Experimentally, CaCO3 (R-3c) at ambient pressure has a volume of 12.27 Å³/atom (diffraction). GGA-PBEsol predicts that rhombohedral calcium carbonate (space group R3̄c, no. 167) (external pressure of 5 GPa) has a volume of 11.5 Å³/atom.